AlBi2FeO6 [#146] by PBEsol (remark: not the ground state) => elastic constant C44 49.25 GPa, largest spin moment on one atom 3.950 μB, Poisson's ratio (Hill average) 0.309, longitudinal speed of sound in a polycrystal 4.865 km/s, transverse speed of sound in a polycrystal 2.559 km/s, elastic Debye temperature 375.0 K
copper (Cu) [#225] by optB86b-vdW => elastic constant C44 83.31 GPa, Poisson's ratio (Hill average) 0.341, longitudinal speed of sound in a polycrystal 4.952 km/s, transverse speed of sound in a polycrystal 2.432 km/s, elastic Debye temperature 358.7 K [observed: C44 = 75.4 GPa (single crystal, 298 K, adiabatic), Poisson's ratio = 0.33 (fcc, polycrystal), longitudinal speed of sound = 5.01 km/s (298 K), transverse speed of sound = 2.325 km/s (polycrystal, 295 K), Debye temperature = 343 K (fcc)]